DFT results

PET-OMat-S (machine-learned potential) gives Ga2Al2N3P (P3m1, #156) a bulk modulus K of 137 GPa.
PET-OMAD-S (machine-learned potential) gives Ta2GaC (tantalum gallium carbide) (R3m, #160) a bulk modulus K of 193 GPa.
MACE-MPA-0 (machine-learned potential) gives Ta3NbW2Mo2 intermetallic (I4mm, #107) a bulk modulus K of 279 GPa.
SevenNet-l3i5 (machine-learned potential) gives Na2SnZrSe3S (Pm) a bulk modulus K of 34 GPa.
PET-MAD-S 1.6 (machine-learned potential) predicts that YAuZnAl2 intermetallic (I4mm, #107) has a bulk modulus K of 92 GPa.
DFT-LDA gives SnPb3 intermetallic (Pm-3m, #221) a bulk modulus K of 55 GPa.
DFT (PBEsol) predicts that Al (Fm-3m, #225) has a bulk modulus K of 82 GPa. Experimentally, it has a bulk modulus of 72.2 GPa (isothermal).
DFT (PBEsol) predicts that Ag2B2Te3Se (C2, #5) has a bulk modulus K of 62 GPa.
PET-OMAD-S (machine-learned potential) predicts that In3Al2As3P2 (Cm, #8) has a bulk modulus K of 64 GPa.
DFT (PBEsol) gives CdMg2S2Se (R3m, #160) a bulk modulus K of 54 GPa.
SevenNet-l3i5 (machine-learned potential) predicts that BaNiRhGe2 (barium nickel rhodium germanide) (I-4m2, #119) (remark: doubtful: it relaxed to a cell whose proportions differ from the given one's by over 8%) has a bulk modulus K of 48 GPa.
HISS predicts that LiCaYF6 (P3) has a bulk modulus K of 85 GPa.
Stillinger-Weber (force field) predicts that Zn7Se6Te (Imm2) has a bulk modulus K of 69 GPa.
SevenNet-l3i5 (machine-learned potential) gives MgCdZn2O4 (magnesium cadmium zinc oxide) (I-42m, #121) a bulk modulus K of 116 GPa.
DFT (PBEsol) predicts that PdTe2 (palladium telluride) (Pa-3, #205) has a bulk modulus K of 92 GPa. Experiment gives PdTe2 (trigonal layered CdI2-type, P-3m1) a bulk modulus of 59 GPa (powder, 300 K, high-pressure XRD).
MACE-MPA-0 (machine-learned potential) gives Na4SrAs2 (sodium strontium arsenide) (R-3m, #166) a bulk modulus K of 31 GPa.